Computed values

AgMnO<sub>4</sub>Pd [Imma]
functional: r2SCAN+U
band-gap shift per unit pressure: -5.5 meV/GPa
calculated slope of E<sub>g</sub> versus the natural logarithm of volume: 0.81 eV
calculated volume deformation potential of the minimum direct band gap: 0.41 eV
fractional change in magnetic moment per fractional change in volume: 0.33
bulk modulus of elasticity: 148 GPa

lithium carbide (Li<sub>2</sub>C<sub>2</sub>) [Immm]
functional: r²SCAN
band-gap shift per unit pressure: -48.4 meV/GPa
calculated slope of E<sub>g</sub> versus the natural logarithm of volume: 2.03 eV
bulk modulus of elasticity: 41.9 GPa
expt.: bulk modulus 39 GPa (powder, synchrotron XRD in a diamond anvil cell)

NaSbF4 [P21/c]
functional: r2SCAN+rVV10
band-gap shift per unit pressure: -254 meV/GPa
calculated slope of E<sub>g</sub> versus the natural logarithm of volume: 4.70 eV
calculated volume deformation potential of the minimum direct band gap: 5.51 eV
bulk modulus of elasticity: 18.5 GPa

InO<sub>6</sub>TeY [P312]
functional: r²SCAN
band-gap shift per unit pressure: 42.5 meV/GPa
calculated slope of E<sub>g</sub> versus the natural logarithm of volume: -6.07 eV
calculated volume deformation potential of the minimum direct band gap: -6.74 eV
bulk modulus of elasticity: 143 GPa

Bi<sub>2</sub>Pd<sub>4</sub>Sb<sub>2</sub>Zr<sub>3</sub> [I-42m]
functional: r²SCAN
band-gap shift per unit pressure: 15.0 meV/GPa
calculated slope of E<sub>g</sub> versus the natural logarithm of volume: -1.58 eV
calculated volume deformation potential of the minimum direct band gap: -0.83 eV
bulk modulus of elasticity: 105 GPa

BaF<sub>8</sub>Sc<sub>2</sub> [C2]
functional: r²SCAN
band-gap shift per unit pressure: 10.1 meV/GPa
calculated slope of E<sub>g</sub> versus the natural logarithm of volume: -0.48 eV
calculated volume deformation potential of the minimum direct band gap: -0.46 eV
bulk modulus of elasticity: 47.3 GPa

AlPSeS3 [P1]
functional: r²SCAN
band-gap shift per unit pressure: -116 meV/GPa
calculated slope of E<sub>g</sub> versus the natural logarithm of volume: 2.84 eV
calculated volume deformation potential of the minimum direct band gap: 0.52 eV
bulk modulus of elasticity: 24.4 GPa

Ca<sub>2</sub>O<sub>5</sub>PdSr [Immm]
functional: r²SCAN
band-gap shift per unit pressure: 12.6 meV/GPa
calculated slope of E<sub>g</sub> versus the natural logarithm of volume: -1.61 eV
calculated volume deformation potential of the minimum direct band gap: -2.90 eV
bulk modulus of elasticity: 127 GPa

MoSeTe<sub>3</sub>W [P-6m2]
functional: r2SCAN+rVV10
band-gap shift per unit pressure: 39.5 meV/GPa
calculated slope of E<sub>g</sub> versus the natural logarithm of volume: -1.40 eV
calculated volume deformation potential of the minimum direct band gap: -1.40 eV
bulk modulus of elasticity: 35.4 GPa

LaN<sub>6</sub>Y<sub>5</sub> [C2/m]
functional: r²SCAN
band-gap shift per unit pressure: -10.0 meV/GPa
calculated slope of E<sub>g</sub> versus the natural logarithm of volume: 1.61 eV
calculated volume deformation potential of the minimum direct band gap: 2.86 eV
bulk modulus of elasticity: 161 GPa

AsCrSe [Pca2<sub>1</sub>]
functional: r²SCAN
band-gap shift per unit pressure: 36.4 meV/GPa
calculated slope of E<sub>g</sub> versus the natural logarithm of volume: -3.26 eV
calculated volume deformation potential of the minimum direct band gap: -2.90 eV
fractional change in magnetic moment per fractional change in volume: 0.49
bulk modulus of elasticity: 89.6 GPa

Sr3PdIrO6 [C2/c]
functional: r²SCAN
band-gap shift per unit pressure: -1.9 meV/GPa
calculated slope of E<sub>g</sub> versus the natural logarithm of volume: 0.21 eV
calculated volume deformation potential of the minimum direct band gap: 0.21 eV
fractional change in magnetic moment per fractional change in volume: 0.18
bulk modulus of elasticity: 110 GPa

As<sub>2</sub>Bi<sub>4</sub>S<sub>3</sub> [P-3m1]
functional: r2SCAN+rVV10
band-gap shift per unit pressure: -6.2 meV/GPa
calculated slope of E<sub>g</sub> versus the natural logarithm of volume: 0.25 eV
calculated volume deformation potential of the minimum direct band gap: 4.65 eV
bulk modulus of elasticity: 40.0 GPa

PS3F [Pc]
functional: r2SCAN+rVV10
band-gap shift per unit pressure: -143 meV/GPa
calculated slope of E<sub>g</sub> versus the natural logarithm of volume: 1.65 eV
calculated volume deformation potential of the minimum direct band gap: 1.53 eV
bulk modulus of elasticity: 11.5 GPa

C<sub>4</sub>H<sub>22</sub>Cl<sub>3</sub>O<sub>10</sub>Pr [P-1]
functional: r2SCAN+rVV10
remark: 4f levels left out
band-gap shift per unit pressure: 84.4 meV/GPa
calculated slope of E<sub>g</sub> versus the natural logarithm of volume: -2.24 eV
calculated volume deformation potential of the minimum direct band gap: -2.53 eV
bulk modulus of elasticity: 26.6 GPa

triclinic C25H24AgN8O3P [P1]
functional: r2SCAN+rVV10
band-gap shift per unit pressure: -86.8 meV/GPa
calculated slope of E<sub>g</sub> versus the natural logarithm of volume: 1.00 eV
calculated volume deformation potential of the minimum direct band gap: 1.27 eV
bulk modulus of elasticity: 11.5 GPa

antimony oxysulfide (Sb<sub>2</sub>OS<sub>2</sub>) [C2/m]
functional: r2SCAN+rVV10
band-gap shift per unit pressure: -78.2 meV/GPa
calculated slope of E<sub>g</sub> versus the natural logarithm of volume: 2.18 eV
calculated volume deformation potential of the minimum direct band gap: 2.19 eV
bulk modulus of elasticity: 27.8 GPa

BaTaF7 [P21/m]
functional: r²SCAN
band-gap shift per unit pressure: 1.5 meV/GPa
calculated slope of E<sub>g</sub> versus the natural logarithm of volume: -0.07 eV
bulk modulus of elasticity: 43.8 GPa

KLiMnO<sub>2</sub> [C2/m]
functional: r2SCAN+U
band-gap shift per unit pressure: 53.2 meV/GPa
calculated slope of E<sub>g</sub> versus the natural logarithm of volume: -3.15 eV
calculated volume deformation potential of the minimum direct band gap: -3.15 eV
fractional change in magnetic moment per fractional change in volume: 0.09
bulk modulus of elasticity: 59.2 GPa

cubic perovskite barium zirconate
functional: r²SCAN
band-gap shift per unit pressure: 16.2 meV/GPa
calculated slope of E<sub>g</sub> versus the natural logarithm of volume: -2.64 eV
calculated volume deformation potential of the minimum direct band gap: -1.51 eV
bulk modulus of elasticity: 163 GPa

MgIrF6 [R-3]
functional: r²SCAN
band-gap shift per unit pressure: 5.6 meV/GPa
calculated slope of E<sub>g</sub> versus the natural logarithm of volume: -0.16 eV
calculated volume deformation potential of the minimum direct band gap: 0.28 eV
fractional change in magnetic moment per fractional change in volume: 0.02
bulk modulus of elasticity: 28.6 GPa

C<sub>7</sub>H<sub>3</sub>KN<sub>2</sub>O<sub>6</sub> [C2/c]
functional: r2SCAN+rVV10
band-gap shift per unit pressure: -33.1 meV/GPa
calculated slope of E<sub>g</sub> versus the natural logarithm of volume: 0.53 eV
calculated volume deformation potential of the minimum direct band gap: 0.52 eV
bulk modulus of elasticity: 16.0 GPa

calcium tellurite (CaTeO<sub>3</sub>) [P2<sub>1</sub>/c]
functional: r²SCAN
band-gap shift per unit pressure: -259 meV/GPa
calculated slope of E<sub>g</sub> versus the natural logarithm of volume: 6.40 eV
calculated volume deformation potential of the minimum direct band gap: 6.40 eV
bulk modulus of elasticity: 24.7 GPa

LaPtSb [F-43m]
functional: r2SCAN+rVV10
band-gap shift per unit pressure: 65.5 meV/GPa
calculated slope of E<sub>g</sub> versus the natural logarithm of volume: -6.29 eV
calculated volume deformation potential of the minimum direct band gap: -6.29 eV
bulk modulus of elasticity: 95.9 GPa

MnO<sub>6</sub>SnTe [P321]
functional: r2SCAN+U
band-gap shift per unit pressure: -2.6 meV/GPa
calculated slope of E<sub>g</sub> versus the natural logarithm of volume: 0.39 eV
calculated volume deformation potential of the minimum direct band gap: 0.39 eV
fractional change in magnetic moment per fractional change in volume: 0.05
bulk modulus of elasticity: 150 GPa

OSY [Cmce]
functional: r²SCAN
band-gap shift per unit pressure: 2.4 meV/GPa
calculated slope of E<sub>g</sub> versus the natural logarithm of volume: -0.26 eV
calculated volume deformation potential of the minimum direct band gap: -1.40 eV
bulk modulus of elasticity: 108 GPa

rubidium 2-thiobarbiturate (RbC<sub>4</sub>O<sub>2</sub>N<sub>2</sub>H<sub>3</sub>S) [C2/m]
functional: r²SCAN
band-gap shift per unit pressure: -172 meV/GPa
calculated slope of E<sub>g</sub> versus the natural logarithm of volume: 2.45 eV
calculated volume deformation potential of the minimum direct band gap: 2.43 eV
bulk modulus of elasticity: 14.2 GPa

orthorhombic lanthanum tantalate
functional: r²SCAN
band-gap shift per unit pressure: -17.7 meV/GPa
calculated slope of E<sub>g</sub> versus the natural logarithm of volume: 2.24 eV
calculated volume deformation potential of the minimum direct band gap: 5.78 eV
bulk modulus of elasticity: 127 GPa

C2H9CoNO7P2 [P-1]
functional: r2SCAN+U+rVV10
band-gap shift per unit pressure: -7.4 meV/GPa
calculated slope of E<sub>g</sub> versus the natural logarithm of volume: 0.28 eV
calculated volume deformation potential of the minimum direct band gap: 0.29 eV
fractional change in magnetic moment per fractional change in volume: 0.00
bulk modulus of elasticity: 37.1 GPa

O<sub>4</sub>PtZn<sub>2</sub> [Imma]
functional: r²SCAN
band-gap shift per unit pressure: 4.4 meV/GPa
calculated slope of E<sub>g</sub> versus the natural logarithm of volume: -0.74 eV
calculated volume deformation potential of the minimum direct band gap: -2.03 eV
bulk modulus of elasticity: 169 GPa

vaterite-type yttrium borate [C2/c]
functional: r²SCAN
band-gap shift per unit pressure: 28.2 meV/GPa
calculated slope of E<sub>g</sub> versus the natural logarithm of volume: -4.90 eV
calculated volume deformation potential of the minimum direct band gap: -4.98 eV
bulk modulus of elasticity: 174 GPa
expt.: bulk modulus 164 GPa (monoclinic pseudo-vaterite, high-pressure powder XRD)

O<sub>8</sub>TiZn<sub>4</sub>Zr [C2/m]
functional: r²SCAN
band-gap shift per unit pressure: 1.3 meV/GPa
calculated slope of E<sub>g</sub> versus the natural logarithm of volume: -0.21 eV
calculated volume deformation potential of the minimum direct band gap: 0.66 eV
bulk modulus of elasticity: 166 GPa